In experiments on HgCr2Se4 (Fd-3m), the Debye temperature is 540 K (spinel, high temperature range). According to rVV10, HgCr2Se4 (space group Fd-3m) has a longitudinal sound speed c$_{l}$ of 3.89 km s⁻¹, a transverse acoustic velocity of 1.87 km s⁻¹ and a Debye characteristic temperature of 217 K.

Experiment gives LiCoO2 (R-3m) a = 2.816, c = 14.08 Å (HT-LCO, layered). According to vdW-DF2, layered lithium cobalt oxide has a length of lattice vector a of 2.903 angstrom and a cell length c of 14.229 angstrom.

At the PBE0 level, wurtzite copper hydride shows a shear modulus of a randomly oriented polycrystal of 38.5 GPa, a tensile modulus (isotropic) of 103 GPa, a Poisson coefficient ν in the isotropic approximation of 0.335, an elastic modulus C$_{11}$ of 154 GPa, an elastic modulus C$_{12}$ of 80.5 GPa and an elastic modulus C$_{13}$ of 77.9 GPa.

Experiment gives KZnF3 (Pm-3m) a bulk modulus of 77.6 GPa (from measured elastic constants). At the PBEsol, Reuss's bound at 300 K, on the crystal relaxed again in that level, perovskite potassium zinc fluoride (space group Pm$\bar{3}$m) shows a B$_{0}$ of 74 GPa.

In the lab, As2O3 (P21/c) shows a band gap of 4.0 eV (monoclinic). At the r²SCAN level, claudetite I (arsenic trioxide) shows a computed smallest direct band-gap energy E$_{g}$,dir of 4.50 eV.

According to revPBE+D3, cerium monosulfide (space group Fm$\bar{3}$m) has an elastic modulus C$_{33}$ of 277 GPa, an elastic modulus C$_{44}$ of 27.5 GPa and an elastic modulus C$_{66}$ of 27.5 GPa.

In the lab, NaSc(SeO3)2 (Pnma) shows an optical gap of 5.5 eV (298 K, UV-vis diffuse reflectance). At the HSE06 with spin-orbit coupling level, NaSc(SeO3)2 (space group Pnma) (on the r2SCAN structure) shows a computed smallest direct band-gap energy E$_{g}$,dir of 5.43 eV.

According to HSE06, γ-Ni$_{31}$Si$_{12}$ has a site-resolved spin magnetic moment of Ni of 0.00 μB.

At the revPBE level, xenotime YPO4 (space group I41/amd) (remark: the highest of several in any direction) shows a zone-center LO phonon frequency of 1120 cm⁻¹.

At the G0W0 from r2SCAN level, scandium fluoride (space group Pm$\bar{3}$m) (structure from r2SCAN relaxation) shows a computed bandgap of 11.7 eV.

According to optB86b-vdW, Sc$_{2}$Al (space group P6$_{3}$/mmc) has a magnetic moment per atom of 0.0 μ_B/atom.

When YIr2 (Fd-3m) is measured, a = 7.526 Å (MgCu2 type (C15)). According to revPBE+D3, C15 YIr2 (space group Fd-3m) has a length of lattice vector a of 7.483 angstrom.

According to GGA-PBE, barium titanium germanate (space group Cmm2) has a high-frequency dielectric constant of 3.46.

When LiYF4 (I41/a) is measured, the highest zone-centre phonon is 447 cm⁻¹ (Raman). According to PBE+D3, YLF (space group I4$_{1}$/a) (remark: without LO-TO splitting) has a highest optical phonon frequency at Γ of 457 cm⁻¹.

As measured, NaAl11O17 (P63/mmc) has a band gap of 6.0 eV (β-alumina). According to r2SCANh, beta-alumina (NaAl$_{11}$O$_{17}$) has a computed smallest direct band-gap energy E$_{g}$,dir of 6.37 eV.

As measured, BaSe (Fm-3m) has a volume of 35.94 Å³/atom (diffraction). At the PBE+D3 level, rock-salt barium selenide (space group Fm$\bar{3}$m) shows an average volume per atom of 36 Å³/atom.